{"compound": "Ag₃Pd₃InSb", "space_group": "Imm2, #44", "method": "PBEsol", "mean atomic volume [Å^3/atom]": 17.0}
{"compound": "Sr₂AgO₂Cl", "space_group": "R3̄m, #166", "method": "r2SCAN", "mean atomic volume [Å^3/atom]": 22.3}
{"compound": "Al₆Te₂Se₃S", "space_group": "P3m1, #156", "system": "-1% (0001) biaxial strain", "method": "HSE06+D3", "calculated energy band gap [eV]": 1.46}
{"compound": "Mg₂Ir₂Ga₃", "space_group": "C2/m, #12", "system": "+1.2% (001) biaxial strain", "method": "PBEsol", "electronic DOS in a window of about ±0.2 eV centered on the Fermi energy [states/eV per atom]": 0.391, "mean in-plane stress σ_∥ (positive = tensile) [GPa]": 1.603}
{"compound": "Nb₃Mo₁₃", "space_group": "Amm2, #38", "system": "-2.4% (001) biaxial strain", "method": "r2SCAN", "mean atomic volume [Å^3/atom]": 15.6}
{"compound": "Al₄Bi₃Sb", "space_group": "I4mm, #107", "method": "PBEsol", "calculated energy band gap [eV]": 0.00}
{"compound": "Mg2Pd5Ag3Au2", "space_group": "Cm", "system": "at 2.5 GPa", "method": "r2SCAN", "maximum first-shell bond length around gold [angstrom]": 2.846, "change in cell volume [%]": -1.774}
{"compound": "tetragonal CHN", "system": "at 1 GPa", "method": "rVV10", "lowest optical-branch frequency at the BZ center (negative for an imaginary mode) [1/cm]": 244.0}
{"compound": "CaC₄O₄", "space_group": "I4₁/amd, #141", "system": "+1.6% [100] uniaxial strain, lateral dimensions fixed", "method": "r2SCAN", "CBM effective mass [m_0]": 2.13}
{"compound": "antifluorite K₂ReCl₆", "space_group": "Fm3̄m, #225", "system": "under uniaxial strain of -1.5% in the [001] direction", "method": "PBEsol", "remark": "not the ground state", "mean atomic volume [Å^3/atom]": 25.8, "experimental value": "unstrained K2ReCl6 (Fm-3m): volume 26.64 Å³/atom (diffraction)"}
{"compound": "Cu2Co2TeO6", "space_group": "C2/m", "method": "OFR2", "net magnetization [μB per atom]": 0.55}
{"compound": "LaCeCu₂Si₂", "space_group": "P3̄m1, #164", "method": "optB86b-vdW+U", "net magnetization [μB per atom]": 0.15}
{"compound": "HfSn₄S₄Se₆", "space_group": "P3m1, #156", "method": "LDA", "mean atomic volume [Å^3/atom]": 23.2}
{"compound": "Cd₄IrAuIn₂", "space_group": "P6̄m2, #187", "method": "PET-MAD-S 1.6 (machine-learned potential)", "lowest optical-branch frequency at the BZ center (negative for an imaginary mode) [1/cm]": 39.58}
{"compound": "Ag₂V₂TiSe₆", "space_group": "P3̄1m, #162", "method": "HSE06", "net magnetization [μB per atom]": 0.37}
{"compound": "La₄SiGe₃", "space_group": "Cm, #8", "method": "r2SCAN", "incompressibility [GPa]": 67}